First-principles data

compound, symmetry, system, theory, result, measured
SnSi₃C₄, "P-43m, no. 215", "ε_[111] = -2.4%, uniaxial", LDA, E_strained − E_unstrained 9.335 meV per atom; uniaxial normal stress (compression negative) -11.06 GPa, -
ZrGeO₄, "Pmn2₁, no. 31", "(100) biaxial strain, ε = +3%", r2SCAN, a-axis length 3.036 Å; unit cell dimension b 9.613 Å; unit cell dimension c 4.751 Å; calculated density 5.457 g/cc; average distance from each atom to its closest neighbor 1.976 Å; d_min(Zr–first shell) 2.049 Å, -
TaNbO5, P21/m, -, r2SCAN, computed band gap 2.53 eV, -
monteponite (CdO), -, -, LDA+U, V/N 12.4 Å³ per atom, volume 12.94 Å³/atom (diffraction)
Fe₃Ni₂, "C2/m, no. 12", "ε_[001] = -2.25%, uniaxial", PBEsol, a-axis length 11.57 Å; unit cell dimension b 3.966 Å; unit cell dimension c 2.367 Å; calculated density 8.808 g/cc; average distance from each atom to its closest neighbor 2.367 Å; d_min(Ni–first shell) 2.367 Å, -
TiSi₂O₆, "C222, no. 21", at p = 6 GPa, MACE-MPA-0 (machine-learned potential), softest optical mode frequency at q = 0 (negative if unstable) -121.7 cm-1, -
2H-GaAs, -, "ε_[11-20] = -2.25%, uniaxial", r2SCAN, V/N 22.6 Å³ per atom, unstrained GaAs (F-43m): volume 22.59 Å³/atom (diffraction)
Ga5AlP6, C222, +2.4% biaxial strain in the (001) plane, PBEsol, directionally averaged hole effective mass (harmonic mean) 0.219 mₑ; E_strained − E_unstrained 9.520 meV per atom; average in-plane stress (tensile positive) 3.065 GPa, -
Sc₃TiN₄, "Pm-3m, no. 221", -, r2SCAN, DOS near EF (about ±0.2 eV) 0.162 states/eV per atom, -
Sn₃Si₇, "I-4m2, no. 119", "ε_[001] = +1.5%, uniaxial", GFN1-xTB (tight binding), V/N 25.0 Å³ per atom, -
GaAlAsSb, "P3m1, no. 156", at p = 0.5 GPa, PBEsol, volume change -0.799 %, -
CoVS₂Br₂, -, "nanosheet, in-plane strain: +2.25%, biaxial", PBE+U, maximum local spin moment 1.714 μ_B, -